Computed values

Measurements on C18H12AuS12 (P-1) find a = 6.413, b = 7.551, c = 12.154 Å (synchrotron X-ray powder diffraction, on the paper's own axes).
Task: estimate the r2SCAN+D3(BJ) result for C18H12AuS12 (space group P-1, #2).
Answer: theoretical density 2.461 g/cm3, mean NN distance 1.375 Å, lattice parameter a 6.374 Å, unit-cell parameter b 7.338 Å, lattice parameter c 12.11 Å and average distance from the Au site to its 4 nearest neighbors 2.359 Å

In the lab, Rb2SiF6 (Fm-3m) shows a density of 3.332 g/cm³ (293 K) and a = 8.47 Å (J1_1 (K2PtCl6 type), diffraction).
Task: estimate the PBEsol result for Rb2SiF6 (space group Fm-3m).
Answer: theoretical density 3.508 g/cm3, mean NN distance 1.996 Å, lattice parameter a 8.399 Å and average distance from the Rb site to its 12 nearest neighbors 2.995 Å

Task: estimate the r2SCAN result for Ga6As5Sb (space group P3m1).
Answer: theoretical density 5.335 g/cm3, mean NN distance 2.464 Å, lattice parameter a 4.064 Å, lattice parameter c 19.90 Å and average distance from the Ga site to its 4 nearest neighbors 2.489 Å

Task: estimate the r2SCAN result for AlAg4Sc5 (space group P4/mmm, #123).
Answer: theoretical density 5.723 g/cm3, mean NN distance 2.939 Å, lattice parameter a 3.389 Å, lattice parameter c 17.26 Å and average distance from the Al site to its 8 nearest neighbors 2.948 Å

Q: What does r2SCAN give for Sn6Ru5Mn (space group C2/m, #12)?
A: The theoretical density is 8.952 g/cm3, the mean NN distance is 2.683 Å, the lattice parameter a is 11.03 Å, the unit-cell parameter b is 8.808 Å, the lattice parameter c is 5.429 Å and the cell angle beta (conventional cell) is 116.5 °.

Task: estimate the r2SCAN result for TaZr4C4 (space group I4/m, #87).
Answer: theoretical density 7.808 g/cm3, mean NN distance 2.212 Å, lattice parameter a 7.299 Å, lattice parameter c 4.741 Å and average distance from the Ta site to its 4 nearest neighbors 2.228 Å

Task: estimate the r2SCAN result for Co5PtMo2 (space group Amm2, #38).
Answer: theoretical density 11.62 g/cm3, mean NN distance 2.505 Å, lattice parameter a 4.197 Å, unit-cell parameter b 5.239 Å, lattice parameter c 8.863 Å and average distance from the Pt site to its 12 nearest neighbors 2.600 Å

Task: estimate the r2SCAN result for ordered Zr0.5Ti0.5Ir3 (space group Fm-3m, #225) (-0.8% uniaxial strain along [001]).
Answer: theoretical density 17.99 g/cm3, mean NN distance 2.758 Å, minimum distance from Ir to its nearest neighbors 2.758 Å, distance from Ir to its farthest first-shell neighbor 2.773 Å and mean lateral strain ε_lat 0.273 %

Task: estimate the r2SCAN result for Li2BaSiS3Se (space group P1, #1).
Answer: theoretical density 3.236 g/cm3, mean NN distance 2.370 Å, lattice parameter a 6.199 Å, unit-cell parameter b 6.202 Å, lattice parameter c 6.224 Å and average distance from the Li site to its 5 nearest neighbors 2.814 Å

Q: What does r2SCAN give for In2AgPt3 (space group P4/mmm, #123)?
A: The theoretical density is 14.87 g/cm3, the mean NN distance is 2.812 Å, the lattice parameter a is 3.034 Å and the average distance from the In site to its 12 nearest neighbors is 2.898 Å.

Task: estimate the r2SCAN result for BiIn4Ag2SbSe4 (space group C222, #21).
Answer: theoretical density 5.912 g/cm3, mean NN distance 2.693 Å, lattice parameter a 6.302 Å, unit-cell parameter b 18.69 Å, lattice parameter c 6.303 Å and average distance from the Se site to its 4 nearest neighbors 2.669 Å

Task: estimate the r2SCAN result for BiCuCo (space group F-43m, #216).
Answer: theoretical density 9.259 g/cm3, mean NN distance 2.683 Å, lattice parameter a 6.195 Å and average distance from the Bi site to its 8 nearest neighbors 2.683 Å